PBEsol+D3 gives wurtzite aluminum nitride in P6$_3$mc, hexagonal a computed band gap E$_g$ of 4.08 eV. In experiments on it, the band gap is 6.2 eV (wurtzite, 298 K).
DFT (r2SCAN) gives a sheet of GeS a lattice parameter a of 3.533 Å, a b-axis lattice constant of 4.680 Å, a mean nearest-neighbour distance of 2.407 Å, a distance between the outermost atomic planes of 2.606 Å, a shortest S–X distance (X in the first shell) of 2.407 Å and a maximum distance from S to its first-shell neighbors of 2.411 Å.
DFT (r2SCAN) gives Hf$_3$Ti$_3$C$_4$ in P3m1, trigonal (at 12 GPa) a change in cell volume of -6.848 %.
hybrid DFT (HSE06) gives Pb4S2SeTe in P2/m (-1.5% biaxial strain in the (001) plane, other dimensions held) a computed direct band gap of 0.462 eV.
PBE+U gives K$_2$CrF$_5$ in C2/m, monoclinic a formation energy of -3.13 eV/atom.
PBE+D3(BJ) gives arsenic triselenide in C2/m, monoclinic (+3% biaxial strain in the (100) plane) a volume of 23.9 Å^3/atom. Experimentally, unstrained As2Se3 (C2/m) has a volume of 23.13 Å³/atom (diffraction).
DFT (r2SCAN) predicts that ZrTa$_2$C$_3$ in P$\bar{3}$m1, trigonal has a volume of 11.7 Å^3/atom.
hybrid DFT (HSE06) gives orthorhombic barium titanate (at 5 GPa) a computed band gap E$_g$ of 3.38 eV. When BaTiO3 (perovskite, P4mm) at ambient pressure is measured, the band gap is 3.3 eV (approximate).
DFT (PBE) predicts that AlGaCO in R3m, rhombohedral (at 20 GPa) has a volume of 10.9 Å^3/atom.
GW (G0W0 from PBE) predicts that Nowotny–Juza lithium zinc phosphide has a computed direct band gap of 2.214 eV.
DFT (PBE) gives SrBiSbO$_6$ in P312, trigonal a lowest ω$_{opt}$(Γ) (< 0 if imaginary) of 104.5 cm-1, a one-third of the trace of the high-frequency dielectric tensor of 4.053 and a n$_∞$ (orientational average) of 2.013.
DFT (PBE) predicts that Cd$_3$Al in P4/mmm, tetragonal (remark: doubtful) has a lowest ω$_{opt}$(Γ) (< 0 if imaginary) of 29.76 cm-1.
PET-MAD-S 1.6 (machine-learned potential) gives AgCuSn$_8$ in C222, orthorhombic a lowest ω$_{opt}$(Γ) (< 0 if imaginary) of 27.10 cm-1.
DFT (PBEsol) gives MnFeTi$_4$O$_8$ in F$\bar{4}$3m, cubic (-1% biaxial strain in the (001) plane) a net magnetization of 0.48 μB/atom.
DFT (LDA) predicts that 2H-MoTe2 in P63/mmc (-1% biaxial strain in the (0001) plane) has a volume of 24.4 Å^3/atom. Experiment gives unstrained MoTe2 (P63/mmc) a volume of 24.96 Å³/atom (diffraction).
rVV10 gives InB2N3 in Amm2 a lowest ω$_{opt}$(Γ) (< 0 if imaginary) of -151.9 cm-1.
DFT (r2SCAN) gives Cu$_2$Cr$_2$PAs in P4mm, tetragonal a DOS near E$_F$ (about ±0.2 eV) of 0.295 states/eV per atom, a degree of spin polarisation around E$_F$ of -3.40 % and a highest spin magnetic moment among all atomic sites of 3.118 Bohr magnetons.
DFT (PBE) predicts that A15 Ti$_3$Ir has a volume of 15.8 Å^3/atom. Experiment gives it a volume of 15.64 Å³/atom (diffraction).
DFT (PBEsol) predicts that Ge$_2$N$_2$O in Cmc2$_1$, orthorhombic (+0.5% biaxial strain in the (001) plane) has a conduction-band effective mass of 0.32 m0.
HSE06@PBE predicts that W$_3$MoS$_8$ in Pmm2, orthorhombic (-2.4% biaxial strain in the (010) plane) has a computed band gap E$_g$ of 1.39 eV. When Mo0.25W0.75S2 (alloy, P63/mmc) is measured, the band gap is 2.27 eV (1 layer, 300 K, scanning tunnelling spectroscopy).
BKS (force field) gives silica in P6$_2$22, hexagonal an energy per atom referenced to the P1 structure of -209.0 meV/atom.
SevenNet-0 (machine-learned potential) gives scandium aluminate in R3, rhombohedral a G$_{VRH}$ of 89.48 GPa, a modulus of elasticity (Hill average) of 227.5 GPa, a C11 of 351.0 GPa, a C12 of 131.8 GPa, a C13 of 73.88 GPa and a C33 of 262.3 GPa. In the lab, ScAlO3 (perovskite, Pnma) shows a shear modulus of 140 GPa (isotropic aggregate value).
DFT (PBEsol) gives ScGaP$_2$O$_8$ in P$\bar{4}$, tetragonal a volume of 17.2 Å^3/atom.
r2SCAN+rVV10 predicts that ZrGeTe in P4/nmm (+2.4% uniaxial strain along [001]) has a lowest ω$_{opt}$(Γ) (< 0 if imaginary) of 88.19 cm-1.